Crystal	Symmetry	Case	Method	Remark	Calculated minimum vertical band gap [eV]	observed
ordered Mg0.5Zn0.5Te	#115	(001) plane strained biaxially by +3%	DFT-LDA	-	1.186	-
NbTaAu2S6	#26	-	HSE	-	0.917	-
Sr2TiRuS6	I4/m	-	GGA-PBE	doubtful: the gap is so narrow that the bands may be crossed or inverted	0.245	-
TlGaTi2S6	Pmm2	+1.6% biaxial strain in the (001) plane	SCAN	-	0.553	-
chalcopyrite MgSiN2	-	-	GGA-PBEsol	-	3.570	MgSiN2 (Pna21): smallest direct gap = 6.35 eV (film, optical transmittance)
ZrAl2BaO6	#11	-	HSE06@PBE	-	4.419	-
AlTlH4	#119	-	HSE06@PBE	-	4.443	-
ZrSn4S8Se2	P3m1	-	WC	-	0.988	-
Al2CaS4	#227	-	vdW-DF-cx	-	2.624	Al2CaS4 (Fddd): band gap = 4.83 eV (single crystal, 13 K, optical absorption)
wurtzite SiGe	P63mc	+2.4% biaxial strain in the (10-10) plane	GGA-PBE	doubtful: the gap is so narrow that the bands may be crossed or inverted	0.346	-
Sr2NCl	#166	(0001) in-plane biaxial strain of -4.5%, no out-of-plane cell relaxation	GGA-PBE	-	1.785	-
CsI	P63/mmc	at 1 GPa	r²SCAN	-	4.505	CsI (Pm-3m): band gap = 6.0 eV (approximate, undoped)
Ga2InAlO6	#8	at the lattice parameters of ScInGa2O6	GGA-PBE	-	1.657	-
In2Ga3AlP6	Cm	-	PBE+D3	-	1.064	-
ordered AlAs0.5Sb0.5	#115	-2% uniaxial strain parallel to [100]	GW (G0W0 from PBEsol)	-	1.161	-
AlGaSc2O6	#187	at a pressure of 16 GPa	r²SCAN	-	4.722	-
ordered CdSe0.5Te0.5	#160	(0001) plane strained biaxially by -2%	r²SCAN+rVV10	-	0.555	-
Na2ZnHfO4	C2/m	+3.6% shear strain between [010] and [100]	DFT-LDA	-	3.222	-
ordered Mo0.5W0.5Se2	#187	-	DFT-LDA	-	1.258	Mo0.5W0.5Se2 (alloy, P63/mmc): smallest direct gap = 1.56 eV (optical absorption at room temperature)
A-type La2O3	-	-	PBE0	-	6.238	La2O3 (C-form, Ia-3): optical gap = 5.6 eV (film, onset of strong absorption, UV absorption edge)
ScBiSnSe4	-	free-standing 2D crystal	GGA-PBE	-	1.050	-
TiZrSr2O6	#99	-	PBE0	-	4.915	-
CdSe	F-43m	on the lattice of CdS	DFT-LDA	-	0.578	unstrained CdSe (zincblende, F-43m): band gap = 1.67 eV
c-HfO2	-	at a pressure of 16 GPa	HSE	-	5.756	HfO2 (phase not stated) at ambient pressure: smallest direct gap = 5.9 eV
Al2Sc3YN6	#5	(001) plane strained biaxially by +1%	GGA-PBE	-	1.418	-
Al2BN3	#186	-	GLLB-SC	-	6.704	-
ZnCdC2O6	R-3	-	HSE06@PBE	-	6.062	-
ordered In0.5Al1.5O3	#146	(10-10) plane strained biaxially by +0.75%	GGA-PBE	-	3.504	-
paraelectric NbLiO3	-	+3% [1-100] uniaxial strain, lateral dimensions fixed	optB88-vdW	-	2.502	unstrained NbLiO3 (R3c): smallest direct gap = 3.8 eV (single crystal, optical absorption)
GaBNP	#156	-	PBE0@PBE	-	1.911	-
Hf2BiKO6	#38	at a pressure of 5 GPa	GGA-PBE	-	4.059	-
Al3ScB2N6	#8	-	GGA-PBEsol	-	1.525	-